Computed values

Within r2SCAN, Cr2BeB3 (chromium beryllium boride) (space group P6_3/mmc) is found to have a B_0 of 258 GPa.
Within r2SCAN+U, La2NiCoO6 (space group P21/c) is found to have a maximum local magnetic moment of 1.85 Bohr magnetons, a Fermi-level spin polarization magnitude of 100 % and an E(lowest non-FM order) − E(FM) of 32 meV per magnetic atom.
PuZr2Si2Te2 (space group I4/mmm) was studied in PBE, where its calculated electronic band gap equals 0.00 eV.
CaCo2RuB2 (calcium cobalt ruthenium boride) (space group Cmmm) (spin polarisation off) was studied in r2SCAN, where its V/N equals 11.4 Å^3/atom.
Within PBE, LaY3O6 (lanthanum yttrium oxide) (space group R3) is found to have a magnetization M of 0.00 μ_B/atom.
LiCoCl4 (lithium cobalt chloride) (space group P2/c) was studied in r2SCAN+rVV10, where its magnetization M equals 0.00 μ_B/atom.
Al4CO4 (space group I-4) was studied in r2SCAN, where its modulus of rigidity equals 68.6 GPa and its elastic modulus (E) equals 176 GPa.
Within r2SCAN, UIr2Be2 (space group I4/mmm) is found to have a signed distance to the hull of all other phases (positive above) of 190 meV atom⁻¹.
YScNi2P2 (yttrium scandium nickel phosphide) (space group Pmn2_1) was studied in r2SCAN, where its formation energy per atom equals -1.21 eV per atom.
RbSrBr3 (space group R-3c) was studied in r2SCAN, where its magnetization M equals 0.00 μ_B/atom.
Within r2SCAN+rVV10, Tl2PbCdTe4 (thallium lead cadmium telluride) (space group I-42m) is found to have a modulus of rigidity of 14 GPa and an elastic modulus (E) of 36 GPa.
NaF (sodium fluoride) (space group P6_3/mmc) was studied in HSE06, where its magnetization M equals 0.00 μ_B/atom.
Within r2SCAN+rVV10, inverse spinel copper cobaltite (space group Imma) (remark: the magnetic order is undecided) is found to have a maximum local magnetic moment of 2.34 Bohr magnetons and a saturation magnetization of 0.00 T.
Within r2SCAN, MgMn3C (space group P4mm) is found to have a maximum local magnetic moment of 3.26 Bohr magnetons, a saturation magnetization of 0.00 T, a Fermi-level spin polarization magnitude of 0.0 % and an E(lowest non-FM order) − E(FM) of -10 meV per magnetic atom.
FeSeBr (space group Pmn2_1) was studied in r2SCAN+rVV10, where its formation energy per atom equals -0.45 eV per atom.
PdSeS (space group P2_12_12_1) was studied in HSE06, where its calculated lowest direct bandgap equals 1.37 eV. Measurements on PdSeS (alloy, Pbca) find a band gap of 0.65 eV.
Within PBE, Na2Cu2TeO6 (space group C2/m) is found to have a V/N of 13.0 Å^3/atom. In experiments on it, the volume is 12.23 Å³/atom (200 K, diffraction).
the Li-Ni compound LiNi7 (space group Fm-3m) was studied in r2SCAN, where its maximum local magnetic moment equals 0.76 Bohr magnetons, its saturation magnetization equals 0.62 T, its Fermi-level spin polarization magnitude equals 67 % and its E(lowest non-FM order) − E(FM) equals 55 meV per magnetic atom.
BiCoO3 (space group Pnma) (no spin) was studied in r2SCAN+U, where its density equals 9.61 g/cm³.
Within PBE, Mo2CrP (molybdenum chromium phosphide) (space group I-42m) is found to have a V/N of 13.8 Å^3/atom.
GdBi2O4Br (space group P4/mmm) was studied in r2SCAN, where its calculated lowest direct bandgap equals 1.92 eV.
Within r2SCAN+rVV10, Rb5CuP2 (space group R-3m) is found to have a formation energy per atom of -0.36 eV per atom.
Within r2SCAN, GdYF6 (gadolinium yttrium fluoride) (space group P-3) is found to have a calculated electronic band gap of 6.52 eV.
CsLi2FeF6 (space group Immm) was studied in r2SCAN+U, where its density equals 3.62 g/cm³ and its signed distance to the hull of all other phases (positive above) equals 41 meV atom⁻¹.